Relaxed structures from a DFT study of Cr on Pb's site in PbZrO3 (Pbam)

They can include metastable forms and reference structures, such as a clean host or a free molecule. Learned potentials proposed many of the starting structures, and made any amorphous part.

A periodic cell (CrO48Pb15Zr16, charge +4), relaxed in r2SCAN with forces of up to 0.39 eV/Å left:
80
Lattice="-5.9157 0 8.2202 5.9157 0 8.2202 0 11.8259 0" pbc="T T T"
O 0.295 2.656 1.735
O -0.075 8.989 1.733
O 0.244 0.174 1.805
Zr 1.484 4.548 2.083
O -0.096 5.758 2.139
Zr -1.393 7.328 2.078
Zr 1.48 10.205 2.195
O -1.25 1.746 4.08
O 1.505 4.119 4.084
Pb -1.683 4.189 4.113
O -1.682 7.667 4.107
O 1.53 10.113 4.113
Pb 1.892 7.283 4.185
Pb 1.296 1.523 4.492
Pb -1.376 10.289 4.468
O -0.052 11.764 5.829
O 2.887 6.004 5.858
O -2.946 11.743 5.854
O -3.116 6.081 6.026
O 2.804 0.141 6.082
Zr 1.454 4.438 6.144
Zr -1.423 7.343 6.146
Zr -1.568 1.4 6.205
Zr 4.432 1.39 6.239
O -2.657 3.175 6.196
O 3.204 3.158 6.154
Zr -4.441 4.361 6.232
O -0.152 5.734 6.199
Zr 1.521 10.324 6.234
O 0.299 2.687 6.283
O -0.144 8.984 6.27
O 2.997 8.93 6.449
O -2.982 8.914 6.51
O -4.406 1.404 7.926
Pb -1.6 4.533 8.042
Pb -4.126 7.331 8.083
O -1.144 1.203 8.188
Pb 1.316 1.439 8.154
O 4.271 1.602 8.235
O 1.794 4.488 8.221
O -4.084 4.707 8.233
O -1.732 7.004 8.228
O 4.267 7.172 8.21
Pb 4.378 10.019 8.229
O 1.245 10.727 8.226
Pb 4.196 4.144 8.259
Pb -1.278 10.199 8.29
Pb 1.794 7.261 8.403
Cr -4.415 1.468 9.496
O -0.02 8.817 9.896
O 2.956 8.886 9.856
O -2.949 8.971 9.919
O -3.224 0.141 10
O -3.153 2.638 9.959
O 0.163 2.757 10.238
Zr 1.499 10.281 10.245
Zr -1.382 1.398 10.265
Zr 4.301 1.375 10.287
O 3.25 3.158 10.289
Zr 1.437 4.385 10.285
O -0.023 5.833 10.336
Zr -1.38 7.331 10.273
O 2.812 6.101 10.359
O 2.897 11.812 10.464
O -3.046 5.999 10.596
O -0.206 11.591 10.572
O -1.493 1.616 12.291
O 1.722 4.373 12.333
Pb 1.714 7.042 12.331
O -1.63 7.79 12.326
O 1.342 9.864 12.282
Pb -1.37 10.337 12.402
Pb 1.153 1.476 12.48
Pb -1.506 4.241 12.655
O -0.048 11.724 14.079
O 0.08 2.884 14.165
O -0.058 5.793 14.205
Zr 1.485 10.261 14.167
Zr -1.366 7.335 14.416
O -0.003 8.914 14.774

A periodic cell (CrO48Pb15Zr16, charge +3, atomic moments summing to 0.9 μB), relaxed in r2SCAN with forces of up to 0.46 eV/Å left:
80
Lattice="-5.9157 0 8.2202 5.9157 0 8.2202 0 11.8259 0" pbc="T T T"
O 0.32 2.709 1.717
O -0.148 8.953 1.838
Zr -1.42 7.361 1.996
O -0.097 5.771 2.128
O 0.024 11.802 2.42
Pb 1.426 1.418 3.803
Pb -1.685 4.505 3.898
O 1.601 4.156 4.034
O -1.422 1.918 4.094
O -1.676 7.606 4.073
O 1.357 9.89 4.07
Pb -1.138 10.194 4.062
Pb 1.735 7.458 4.236
O 0.173 0.046 5.665
O -2.761 11.712 5.912
O 3.033 5.771 5.952
O 0.139 6.034 5.974
O 3.097 11.697 5.987
Zr -1.269 1.28 6.062
Zr 1.386 4.427 6.099
O -2.782 5.608 6.058
Zr -1.42 7.346 6.142
Zr 1.584 10.324 6.132
Zr -4.303 10.443 6.127
O -3.21 8.621 6.236
O 3.081 2.972 6.272
O 2.668 8.595 6.27
O -0.248 9.066 6.254
O -0.003 2.937 6.421
O -4.056 1.278 8.103
Cr -5.2 2.327 8.147
O -4.355 4.033 8.121
Pb 4.041 4.49 8.06
O -1.112 1.073 8.165
O 4.967 1.436 8.172
Pb 1.291 1.617 8.207
O 1.704 4.634 8.193
O 4.135 7.118 8.188
O -1.639 7.201 8.171
Pb 1.698 7.388 8.235
Pb -4.172 7.696 8.206
Pb -1.188 10.197 8.201
Pb 4.851 10.248 8.171
O -4.609 10.293 8.186
O 1.193 10.611 8.15
Pb -1.539 4.634 8.492
O 0.261 2.734 10.03
O 3.207 3.114 10.049
O -3.058 8.767 10.024
O -0.073 8.92 10.044
O -2.959 5.857 10.145
O 2.806 8.732 10.079
O 2.957 0.059 10.242
Zr -1.502 1.441 10.162
O -2.656 3.116 10.247
O -0.131 5.736 10.218
Zr 1.565 10.373 10.203
Zr 4.401 1.457 10.3
Zr 1.467 4.428 10.29
Zr -4.442 4.499 10.25
Zr -1.422 7.419 10.272
Zr -4.338 10.383 10.262
O 2.921 5.897 10.52
O -2.945 0.021 10.604
O 0.009 11.779 10.627
Pb 1.197 1.437 12.203
O -1.222 1.831 12.318
Pb -1.795 4.282 12.295
O -1.709 7.556 12.288
Pb 1.806 7.648 12.262
O 1.433 9.995 12.287
Pb -1.132 10.365 12.345
O 1.643 4.032 12.361
O 0.046 11.772 13.979
Zr -1.503 1.415 14.307
Zr 1.387 4.612 14.287
O 0.048 5.984 14.256
Zr -1.461 7.381 14.345
O -0.244 9.014 14.518
O 0.278 2.773 14.615

A periodic cell (CrO48Pb15Zr16, charge +2, atomic moments summing to 1.8 μB), relaxed in r2SCAN with forces of up to 0.16 eV/Å left:
80
Lattice="-5.9157 0 8.2202 5.9157 0 8.2202 0 11.8259 0" pbc="T T T"
O -0.162 9.037 1.684
Zr 1.419 4.399 2.026
O 0.095 2.899 2.051
O 0.104 6.014 2.108
Zr -1.397 7.391 2.052
O -0.073 11.823 2.479
Pb 1.776 7.358 4.007
Pb -1.22 10.415 4.025
Pb 1.032 1.593 4.129
O -1.497 1.752 4.112
O 1.662 4.173 4.12
O -1.608 7.757 4.092
O 1.252 10.043 4.081
Pb -1.747 4.309 4.173
O -3.095 6.035 5.794
O 2.827 6.083 5.885
O -0.294 11.691 5.903
O 2.702 0.179 6.025
O -0.146 5.79 6.042
Zr 4.152 1.501 6.108
Zr -1.437 7.371 6.141
Zr 1.459 10.327 6.124
Zr -1.651 1.482 6.187
Zr -4.439 4.447 6.195
Zr 1.403 4.473 6.156
O -3.447 0.377 6.29
O 0.221 2.749 6.269
O -2.586 3.32 6.303
O 3.214 3.224 6.388
O -2.96 8.925 6.479
O -0.071 8.877 6.47
O 2.906 8.917 6.473
Cr -5.153 0.856 7.243
O 4.9 1.171 8.101
Pb 1.78 7.44 8.113
Pb -1.226 10.299 8.136
O -1.254 1.304 8.238
Pb 1.154 1.494 8.226
Pb -1.674 4.416 8.232
O -4.07 4.798 8.227
O 1.756 4.758 8.218
O -1.759 7.042 8.225
O 4.16 7.06 8.207
Pb 4.499 10.171 8.203
O 1.159 10.717 8.197
O -4.761 11.138 8.213
Pb 4.174 4.458 8.257
Pb -4.2 7.357 8.335
O 3.108 3.065 10.006
O 2.827 8.816 9.958
O 0.19 2.815 10.145
O -3.164 8.807 10.056
O -0.246 9.093 10.135
Zr 4.444 1.491 10.168
O -2.738 3.168 10.175
Zr -4.439 10.445 10.244
Zr 1.548 10.393 10.23
O 2.934 0.058 10.292
Zr -1.585 1.484 10.28
Zr 1.444 4.443 10.264
Zr -1.416 7.372 10.253
O 0.022 5.94 10.464
O -2.898 11.768 10.543
O -0.015 0.04 10.578
O 2.955 5.945 10.612
O -2.963 5.981 10.64
Pb -1.296 10.305 11.999
Pb 1.241 1.548 12.102
Pb -1.795 4.441 12.231
Pb 1.792 7.262 12.215
O 1.625 4.078 12.347
O -1.619 7.774 12.334
O 1.408 10.117 12.332
O -1.295 1.838 12.386
O -0.098 0.008 14.197
O -0.101 5.771 14.277
Zr 1.522 10.2 14.31
Zr -1.416 7.346 14.351
O -0.046 8.944 14.75
O 0.566 2.529 14.795

A periodic cell (CrO48Pb15Zr16, charge +2, atomic moments summing to 1.8 μB), relaxed in r2SCAN with forces of up to 0.19 eV/Å left:
80
Lattice="-5.9157 0 8.2202 5.9157 0 8.2202 0 11.8259 0" pbc="T T T"
O 0.469 2.394 1.333
O -0.061 8.911 1.619
O -0.1 5.707 2.116
Zr -1.374 7.334 2.06
Zr 1.484 10.415 2.089
O -0.121 11.721 2.557
O -1.235 1.928 4.094
O 1.527 4.08 4.052
Pb -1.749 4.381 4.143
Pb 1.766 7.288 4.086
O -1.638 7.701 4.097
O 1.445 9.969 4.089
Pb 1.198 1.381 4.217
Pb -1.313 10.38 4.247
O -3.082 6.001 5.827
O 2.845 6.026 5.828
O -0.025 11.788 5.763
O -2.886 11.815 5.898
O 2.843 0.071 5.962
Zr 4.292 1.423 6.05
O -0.092 5.821 6.046
Zr 1.435 4.425 6.127
Zr -4.417 10.441 6.148
Zr -1.535 1.482 6.173
Zr -4.449 4.41 6.21
Zr -1.44 7.361 6.171
Zr 1.51 10.293 6.159
O -2.664 3.184 6.294
O 3.237 3.165 6.287
O 0.272 2.74 6.369
O -0.154 8.967 6.375
O 2.913 8.843 6.541
O -3.076 8.889 6.567
Cr -5.407 1.325 8.064
O 4.629 1.108 8.213
O -1.205 1.18 8.213
Pb 1.228 1.483 8.225
Pb -1.646 4.417 8.203
Pb 4.201 4.405 8.203
O 1.796 4.683 8.217
O -4.028 4.768 8.218
O -1.708 7.013 8.224
O 4.14 6.978 8.219
Pb 1.804 7.353 8.225
Pb -4.205 7.474 8.205
Pb 4.484 10.108 8.199
Pb -1.287 10.252 8.205
O 1.204 10.685 8.226
O -4.668 11.479 8.288
O -3.091 8.855 9.912
O 2.895 8.829 9.96
O 0.273 2.739 10.087
Zr -1.547 1.445 10.246
O -2.646 3.175 10.162
O 3.273 3.156 10.154
Zr -4.44 4.352 10.196
O -0.195 9.005 10.152
Zr 1.444 4.423 10.291
Zr -1.452 7.349 10.257
Zr 1.525 10.33 10.269
Zr 4.368 1.411 10.352
O -0.079 5.828 10.424
O 2.879 0.084 10.469
O -3.065 5.947 10.613
O 2.85 6.018 10.601
O -2.879 11.762 10.588
O -0.011 11.813 10.632
Pb -1.298 10.291 12.096
Pb 1.197 1.433 12.215
O -1.245 1.862 12.33
Pb -1.762 4.386 12.251
Pb 1.799 7.305 12.312
O -1.684 7.743 12.335
O 1.552 4.081 12.367
O 1.371 10.094 12.383
O 0.005 0.102 14.247
O -0.092 5.768 14.286
Zr -1.397 7.351 14.37
O -0.072 8.947 14.803
O 0.369 2.595 14.979

A periodic cell (CrO48Pb15Zr16, atomic moments summing to 3.3 μB), relaxed in r2SCAN with forces of up to 0.12 eV/Å left:
80
Lattice="-5.9157 0 8.2202 5.9157 0 8.2202 0 11.8259 0" pbc="T T T"
O -0.153 8.943 1.787
O 0.274 2.739 1.955
Zr 1.451 4.483 2.124
Zr -1.428 7.37 2.073
O -0.051 5.852 2.193
O -0.053 11.749 2.454
Pb 1.168 1.497 4.073
O -1.297 1.839 4.112
O 1.608 4.064 4.132
Pb -1.778 4.388 4.101
Pb 1.814 7.455 4.117
O -1.66 7.72 4.12
O 1.341 9.972 4.123
Pb -1.168 10.374 4.16
O 2.917 5.927 5.831
O -0.022 11.801 5.803
O -2.946 0.009 5.934
O -3.005 5.934 5.851
O -0.055 5.864 6.026
O 2.956 0.018 6.058
Zr -1.542 1.472 6.177
Zr 4.39 1.457 6.162
Zr 1.411 4.454 6.167
Zr -1.426 7.373 6.186
Zr -4.375 10.423 6.17
Zr 1.542 10.376 6.168
O -2.682 3.163 6.289
O 0.2 2.805 6.436
O 3.173 3.11 6.373
O -3.137 8.753 6.389
O 2.786 8.752 6.419
O -0.167 8.98 6.419
O -1.206 1.173 8.227
O 4.846 1.33 8.226
Pb 1.22 1.543 8.227
Cr -5.388 2.535 8.227
O -4.321 4.314 8.228
Pb -1.733 4.312 8.228
Pb 4.091 4.484 8.226
O 1.75 4.742 8.226
O -1.766 7.074 8.227
O 4.121 7.051 8.226
Pb 1.745 7.494 8.229
Pb -4.198 7.657 8.229
Pb -1.192 10.27 8.227
Pb 4.793 10.263 8.23
O -4.653 10.512 8.227
O 1.172 10.678 8.226
O 0.201 2.804 10.015
O 2.789 8.755 10.031
O -0.165 8.979 10.032
O 3.173 3.108 10.079
O -3.132 8.758 10.06
O -2.683 3.164 10.163
Zr -1.542 1.473 10.277
Zr 4.392 1.455 10.292
Zr 1.41 4.455 10.287
Zr -1.427 7.373 10.269
Zr -4.374 10.423 10.287
Zr 1.542 10.376 10.284
O 2.957 0.017 10.392
O -0.059 5.861 10.424
O -2.948 0.012 10.521
O -3.008 5.938 10.602
O 2.916 5.929 10.618
O -0.022 11.802 10.649
O -1.295 1.841 12.342
O 1.607 4.064 12.321
Pb 1.814 7.46 12.346
O -1.66 7.721 12.333
O 1.341 9.975 12.33
Pb -1.169 10.372 12.292
Pb 1.168 1.503 12.382
Pb -1.776 4.393 12.353
O -0.055 11.748 13.999
Zr 1.451 4.484 14.331
O -0.052 5.852 14.258
Zr -1.429 7.371 14.381
O 0.275 2.739 14.497
O -0.155 8.944 14.665

A periodic cell (CrO48Pb15Zr16, charge -1, atomic moments summing to 3.9 μB), relaxed in r2SCAN with forces of up to 0.14 eV/Å left:
80
Lattice="-5.9157 0 8.2202 5.9157 0 8.2202 0 11.8259 0" pbc="T T T"
O -0.156 8.966 1.795
O 0.268 2.732 1.942
O 0.005 5.862 2.129
Zr -1.395 7.365 2.056
O -0.045 11.758 2.45
Pb 1.163 1.49 4.074
O -1.329 1.82 4.122
O 1.654 4.078 4.085
Pb -1.79 4.418 4.098
Pb 1.837 7.394 4.084
O -1.595 7.727 4.095
O 1.333 9.967 4.107
Pb -1.156 10.374 4.131
O -2.94 5.922 5.748
O 2.968 5.907 5.812
O -0.011 11.794 5.797
O -0.003 5.882 6.021
O -2.925 11.813 5.96
O 2.954 11.822 5.974
Zr 4.387 1.436 6.136
Zr 1.444 4.434 6.129
Zr 1.548 10.357 6.142
Zr -1.535 1.465 6.176
Zr -4.424 4.429 6.212
Zr -1.409 7.367 6.153
Zr -4.369 10.405 6.171
O -3.136 8.729 6.333
O 0.238 2.78 6.368
O 3.178 3.09 6.376
O -2.676 3.154 6.369
O 2.791 8.73 6.403
O -0.16 8.983 6.415
O -1.145 1.146 8.215
O 4.668 1.179 8.215
Pb 1.244 1.535 8.209
Cr -5.428 2.364 8.217
Pb -1.656 4.41 8.207
Pb 4.12 4.447 8.213
O 1.751 4.717 8.215
O -3.959 4.979 8.214
O -1.748 7.086 8.214
O 4.145 7.054 8.215
Pb -4.169 7.5 8.216
Pb 1.769 7.47 8.219
Pb -1.16 10.283 8.217
Pb 4.777 10.277 8.217
O -4.68 10.584 8.214
O 1.204 10.682 8.213
O 2.805 8.746 10.02
O -0.147 8.97 10.008
O 0.252 2.77 10.07
O 3.194 3.104 10.068
O -2.66 3.172 10.068
O -3.118 8.745 10.085
Zr -4.429 4.434 10.214
Zr 4.385 1.43 10.29
Zr -1.539 1.461 10.251
Zr 1.44 4.442 10.296
Zr -1.414 7.374 10.276
Zr -4.37 10.398 10.26
Zr 1.544 10.354 10.287
O -0.031 5.859 10.407
O -2.948 0.008 10.473
O 2.936 0.011 10.456
O 2.958 5.915 10.617
O -0.021 11.79 10.631
O -2.953 5.932 10.682
Pb 1.153 1.498 12.336
O -1.33 1.821 12.305
O 1.655 4.077 12.342
Pb -1.787 4.42 12.298
O -1.594 7.726 12.336
O 1.332 9.966 12.323
Pb -1.152 10.376 12.318
Pb 1.84 7.402 12.371
O -0.039 11.763 13.98
O 0.03 5.882 14.3
Zr -1.391 7.36 14.377
O 0.257 2.742 14.493
O -0.166 8.976 14.627

A periodic cell (CrO48Pb15Zr16, charge +4), relaxed in r2SCAN with forces of up to 0.55 eV/Å left:
80
Lattice="-5.9157 0 8.2202 5.9157 0 8.2202 0 11.8259 0" pbc="T T T"
O 0.326 2.712 1.64
O -0.146 8.953 1.825
Zr -1.41 7.348 1.997
Zr -1.527 1.439 2.12
O -0.098 5.742 2.126
O 0.024 11.822 2.431
Pb 1.446 1.348 3.896
Pb -1.654 4.518 3.881
O 1.605 4.151 4.032
O -1.418 1.932 4.094
O -1.66 7.599 4.071
O 1.341 9.889 4.064
Pb -1.143 10.177 4.059
Pb 1.741 7.459 4.238
O 0.149 0.034 5.661
O 3.031 11.737 5.909
O -2.804 11.757 5.91
O 3.027 5.777 5.959
O 0.132 6.019 5.975
Zr -1.284 1.279 6.07
Zr 1.388 4.426 6.103
O -2.798 5.642 6.063
Zr -1.408 7.354 6.146
Zr 1.563 10.299 6.136
Zr -4.311 10.444 6.126
O -3.193 8.643 6.232
O 3.113 2.984 6.266
O 2.681 8.603 6.27
O -0.24 9.068 6.255
O 0.013 2.922 6.42
O -4.125 1.3 8.122
Cr -5.261 2.361 8.142
O -4.376 3.988 8.117
Pb 4.033 4.51 8.075
O -1.137 1.085 8.167
O 4.998 1.452 8.163
Pb 1.278 1.615 8.207
O 1.7 4.622 8.198
O 4.139 7.123 8.187
O -1.623 7.213 8.172
Pb 1.705 7.39 8.239
Pb -4.148 7.695 8.206
Pb -1.195 10.194 8.213
Pb 4.855 10.199 8.171
O -4.616 10.32 8.186
O 1.202 10.614 8.151
Pb -1.481 4.627 8.495
O 0.267 2.731 10.032
O -3.042 8.788 10.018
O 3.231 3.117 10.055
O -2.98 5.891 10.125
O 2.818 8.736 10.082
O -0.071 8.925 10.05
Zr -1.51 1.445 10.165
O -2.644 3.145 10.22
O -0.135 5.723 10.216
Zr 1.563 10.36 10.196
O 2.942 0.075 10.279
Zr 1.478 4.421 10.3
Zr -4.398 4.509 10.272
Zr -1.414 7.421 10.269
Zr -4.337 10.388 10.258
O 2.921 5.899 10.513
O -2.951 0.031 10.615
O 0.002 11.78 10.621
Pb 1.218 1.398 12.18
O -1.228 1.844 12.32
Pb -1.778 4.279 12.339
O -1.709 7.552 12.285
Pb 1.818 7.657 12.259
O 1.419 10.002 12.284
Pb -1.132 10.34 12.315
O 1.636 4.022 12.371
O 0.021 11.77 13.981
O 0.037 5.956 14.247
Zr -1.528 1.378 14.274
Zr 1.414 4.628 14.272
Zr -1.458 7.377 14.34
O -0.23 8.999 14.527
O 0.299 2.748 14.653

A periodic cell (CrO48Pb15Zr16, charge +2, atomic moments summing to 1.8 μB), relaxed in r2SCAN with forces of up to 0.18 eV/Å left:
80
Lattice="-5.9157 0 8.2202 5.9157 0 8.2202 0 11.8259 0" pbc="T T T"
O -0.183 9.04 1.725
Zr 1.437 4.402 2.042
O 0.13 2.878 2.103
O 0.118 6.008 2.15
Zr -1.388 7.381 2.061
O -0.034 11.814 2.497
Pb 1.778 7.38 4.003
Pb -1.195 10.408 4.041
Pb 1.099 1.61 4.085
O -1.466 1.709 4.134
O 1.685 4.123 4.142
O -1.592 7.741 4.112
O 1.274 10.033 4.099
Pb -1.744 4.338 4.179
O -3.087 6.028 5.813
O 2.859 6.017 5.871
O -0.293 11.642 5.952
O 2.773 0.125 6.078
Zr 4.224 1.46 6.12
O -0.139 5.772 6.062
Zr 1.485 10.317 6.14
Zr -1.554 1.519 6.208
Zr -4.427 4.472 6.197
Zr 1.422 4.466 6.177
Zr -1.427 7.375 6.156
O 0.239 2.726 6.29
O -2.591 3.301 6.328
O -3.444 0.44 6.448
O 3.235 3.173 6.422
O -2.962 8.93 6.503
O -0.056 8.856 6.494
O 2.886 8.856 6.467
Cr -5.039 0.92 7.288
Pb -1.205 10.318 8.118
O 5.002 1.147 8.15
O 1.778 4.743 8.235
O -4.076 4.792 8.242
O -1.767 7.026 8.242
O 4.149 7.035 8.23
Pb 1.766 7.452 8.153
Pb 4.58 10.233 8.211
O 1.18 10.688 8.222
O -4.835 11.029 8.213
O -1.191 1.281 8.258
Pb 1.215 1.479 8.271
Pb -1.677 4.418 8.254
Pb 4.18 4.444 8.259
Pb -4.183 7.366 8.317
O 3.124 3.04 10.015
O 2.772 8.732 10.047
O -3.181 8.76 10.089
Zr 4.467 1.483 10.206
O 0.21 2.801 10.171
O -2.747 3.134 10.158
O -0.245 9.088 10.168
Zr -4.427 10.429 10.245
O 2.991 0.012 10.269
Zr -1.568 1.481 10.28
Zr 1.458 4.433 10.288
Zr -1.405 7.365 10.272
Zr 1.565 10.383 10.253
O 0.056 5.95 10.46
O -2.875 11.744 10.511
O 0.019 0.034 10.601
O -2.938 5.943 10.666
O 2.988 5.903 10.655
Pb -1.274 10.304 12.018
Pb 1.205 1.535 12.156
Pb 1.81 7.314 12.188
Pb -1.789 4.436 12.282
O -1.614 7.756 12.348
O -1.305 1.813 12.382
O 1.635 4.066 12.364
O 1.428 10.135 12.359
O -0.039 0.012 14.199
O -0.113 5.747 14.3
Zr 1.475 10.189 14.35
Zr -1.431 7.333 14.369
O 0.534 2.505 14.728
O -0.048 8.905 14.74

A periodic cell (CrO96Pb31Zr32, charge +4), relaxed in r2SCAN:
160
Lattice="0 11.8259 -8.2202 0 -11.8259 -8.2202 -11.8314 0 -8.2202" pbc="T T T"
Zr -10.385 -1.39 -22.464
O -8.882 0.006 -22.335
O -10.298 4.07 -20.587
O -10.468 -1.816 -20.547
Pb -10.581 1.466 -20.324
O -6.037 -0.06 -18.877
O -9.01 0.14 -18.681
Zr -10.275 -7.281 -18.49
Zr -10.304 -1.458 -18.458
Zr -4.488 -1.482 -18.525
Zr -7.437 1.469 -18.495
Zr -10.424 4.468 -18.506
O -8.63 3.174 -18.379
O -11.581 2.749 -18.326
O -5.687 2.802 -18.289
O -8.986 -2.986 -18.182
O -6.027 -2.904 -18.163
Cr -11.427 -10.318 -16.44
Pb -7.537 -7.401 -16.441
O -9.994 -7.023 -16.44
O -7.706 -4.821 -16.44
Pb -10.036 -4.356 -16.439
Pb -7.14 -1.544 -16.44
O -10.671 -1.087 -16.44
O -4.748 -1.039 -16.44
O -7.125 1.213 -16.44
O -1.254 1.156 -16.44
Pb -4.713 1.511 -16.44
Pb -10.585 1.559 -16.441
Pb -7.677 4.406 -16.44
O -10.086 4.627 -16.44
O -7.668 7.039 -16.44
Pb -10.16 7.541 -16.44
O -11.268 -9.373 -15.093
O -3.012 -2.908 -14.779
O -9.064 8.893 -14.759
O -8.984 -2.984 -14.699
O -6.025 -2.905 -14.717
O -11.58 2.747 -14.555
O -5.687 2.801 -14.591
O -2.619 3.16 -14.584
O -8.582 -8.598 -14.515
O -8.629 3.175 -14.5
Zr -7.511 -10.341 -14.407
Zr -4.5 -7.356 -14.38
Zr -10.274 -7.281 -14.39
Zr -7.338 -4.428 -14.364
Zr -10.303 -1.458 -14.422
Zr -4.488 -1.483 -14.355
Zr -7.437 1.469 -14.385
Zr -4.479 4.445 -14.387
Zr -10.424 4.469 -14.375
Zr -7.357 7.374 -14.403
O -6.011 -5.971 -14.241
O -9.011 0.141 -14.2
Zr -1.685 1.373 -14.178
O -5.937 5.898 -14.242
O -3.025 -5.789 -14.059
O -3.135 0.092 -14.145
O -9.006 -5.783 -14.034
O -6.037 -0.06 -14.003
O -0.156 -0.037 -13.994
O -8.958 5.99 -14.031
O -3 5.981 -14.012
Pb -10.581 1.468 -12.558
Pb -7.166 10.404 -12.454
Pb -4.805 -10.312 -12.425
Pb -7.653 4.328 -12.388
Pb -4.158 7.34 -12.394
Pb -10.049 7.371 -12.394
O -7.238 -9.95 -12.337
O -4.288 -7.694 -12.329
Pb -7.653 -7.497 -12.273
Pb -1.774 -7.343 -12.344
Pb -10.049 -4.455 -12.265
Pb -4.159 -4.486 -12.265
O -7.604 -4.052 -12.322
O -1.609 -4.049 -12.339
O -4.587 -1.856 -12.325
O -10.467 -1.816 -12.333
O -7.239 1.876 -12.323
O -1.342 1.916 -12.304
O -10.299 4.07 -12.294
O -4.288 4.133 -12.331
Pb -1.774 4.483 -12.317
O -7.605 7.774 -12.339
O -4.587 9.969 -12.336
Pb -7.167 -1.423 -12.204
Pb -4.806 1.513 -12.236
Pb -1.324 -1.465 -12.124
O -0.06 -0.02 -10.667
O -8.957 -5.837 -10.63
O -3 -5.845 -10.649
O -5.952 0.01 -10.638
O -9.005 6.041 -10.627
O -3.025 6.037 -10.6
O -8.879 0.003 -10.543
O -2.953 0.001 -10.479
O -0.109 -6.063 -10.394
O -5.937 -5.927 -10.419
Zr -10.384 -1.389 -10.416
O -6.009 5.856 -10.418
O -0.051 5.9 -10.438
Zr -4.479 -7.381 -10.273
Zr -7.357 -4.453 -10.258
Zr -1.409 -4.468 -10.284
Zr -4.413 -1.463 -10.261
Zr -7.511 1.485 -10.253
Zr -4.5 4.47 -10.28
Zr -7.338 7.398 -10.296
Zr -1.414 7.414 -10.277
Zr -1.561 1.5 -10.237
O -2.618 -8.667 -10.077
O -0.183 -2.813 -10.053
O -5.692 2.8 -10.07
O -8.584 3.226 -10.145
O -3.111 -3.052 -10.028
O -6.116 -2.821 -10.026
O -2.745 3.153 -10.049
O -9.065 -2.936 -9.903
O -3.012 8.917 -9.881
O -0.078 9.001 -9.805
O -11.268 2.453 -9.567
Pb -1.731 -7.327 -8.22
O -4.086 -7.067 -8.22
O -1.767 -4.769 -8.22
Pb -4.162 -4.35 -8.219
Pb -7.22 -1.585 -8.22
Pb -1.261 -1.552 -8.219
O -4.713 -1.131 -8.22
O -10.601 0.077 -8.22
O -7.148 1.221 -8.22
O -1.183 1.178 -8.22
Pb -4.743 1.539 -8.22
Pb -1.761 4.466 -8.22
O -4.154 4.774 -8.22
O -1.75 7.053 -8.22
Pb -4.174 7.429 -8.22
Pb -1.547 10.097 -8.219
O -0.078 9 -6.633
O -3.109 -3.05 -6.413
O -6.114 -2.822 -6.416
O -0.18 -2.815 -6.387
O -5.69 2.798 -6.37
O -2.743 3.155 -6.389
Zr -1.409 -4.468 -6.155
Zr -4.413 -1.463 -6.179
Zr -1.561 1.5 -6.204
Zr -1.415 7.414 -6.163
O -0.11 -6.064 -6.045
O -2.955 0.003 -5.962
O -0.053 5.899 -6.002
O -5.954 0.008 -5.802
O -0.061 -0.021 -5.774
Pb -1.323 -1.465 -4.314
O -1.609 -4.049 -4.101
O -1.341 1.915 -4.136
O -0.156 -0.038 -2.446
O -3.135 0.092 -2.296
Zr -1.685 1.372 -2.262
